Calculated properties

Formula & Symmetry & Functional & V/N [A^3/atom] & observed \\
\hline
A7 P & R3̄m & r2SCAN+D4 & 16 & P (Cmce): volume = 19.03 Å³/atom (293 K, diffraction) \\
TlCuIn2Te4 & I-4 & DFT (r2SCAN) & 36 & - \\